{"compound": "tetragonal TiSnO3", "space_group": "P4mm, No. 99", "method": "r2SCAN+rVV10", "calculated VBM–CBM gap [eV]": 1.15, "experiment": "TiSnO3 (R-3): band gap = 1.82 eV (powder, diffuse reflectance)"}
{"compound": "Ti25Pd27Sn26", "space_group": "R3, No. 146", "system": "V(Sn)⁰ defect, Sn-rich", "method": "r²SCAN", "defect formation energy [eV]": 2.45}
{"compound": "Mo2O3", "space_group": "Pbcn, No. 60", "method": "r2SCAN+U", "shear modulus of elasticity [GPa]": 71, "Young's modulus E [GPa]": 191}
{"compound": "NaAl3", "space_group": "P63/mmc, No. 194", "system": "(11-24) surface plane", "method": "r²SCAN", "WF [eV]": 3.70}
{"compound": "Ba3Ru4Sn13", "space_group": "Pm-3n, No. 223", "method": "r²SCAN", "net magnetization [μ_B/atom]": 0.00}
{"compound": "LiBa2Sr4CuZnSc4O10Te4", "space_group": "C222, No. 21", "method": "r²SCAN", "crystallographic density Dx [g/cm^3]": 5.41, "decomposition energy ΔEd (compound minus competing phases) [meV per atom]": 37, "cohesive energy [eV atom⁻¹]": 5.41}
{"compound": "RaAgAuGeS4", "space_group": "C2, No. 5", "method": "r²SCAN", "formation energy [eV atom⁻¹]": -0.89}
{"compound": "Th2Ge2AsTe", "space_group": "P4/nmm, No. 129", "method": "r²SCAN", "incompressibility [GPa]": 84}
{"compound": "Sc4Zr11GeS30", "space_group": "C2/m, No. 12", "method": "r²SCAN", "area-averaged γ of the equilibrium crystal shape (ECS) [J/m2]": 0.21, "surface area fraction of the dominant form on the equilibrium crystal shape [%]": 65, "flatness of the Wulff polyhedron": 5.58, "elongation of the Wulff shape": 1.01, "5 nm particle formation energy [eV atom⁻¹]": -1.676}
{"compound": "WSi2N4", "space_group": "R3m, No. 160", "method": "r²SCAN", "crystallographic density Dx [g/cm^3]": 6.64, "decomposition energy ΔEd (compound minus competing phases) [meV per atom]": -72, "cohesive energy [eV atom⁻¹]": 6.31}
{"compound": "Mg3Mo2F12", "space_group": "P-421m, No. 113", "method": "HSE", "calculated direct gap Eg^dir [eV]": 3.91}
{"compound": "Ba4IrO6", "space_group": "R-3c, No. 167", "method": "HSE", "calculated VBM–CBM gap [eV]": 1.56}
{"compound": "Sm18Si4As17", "space_group": "P-3m1, No. 164", "method": "r²SCAN", "V/N [Å³/atom]": 25.6}
{"compound": "ZrTaN3", "space_group": "P63cm, No. 185", "method": "r²SCAN", "formation energy [eV atom⁻¹]": -1.42}
{"compound": "Sn(SO4)2", "space_group": "P21/c", "system": "carriers: electrons", "method": "HSE06 with spin-orbit coupling where it matters, over all directions", "CBM effective mass [m_e]": 0.57}
{"compound": "MoMn7Sb4", "space_group": "P4mm, No. 99", "method": "r²SCAN", "V/N [Å³/atom]": 18.6}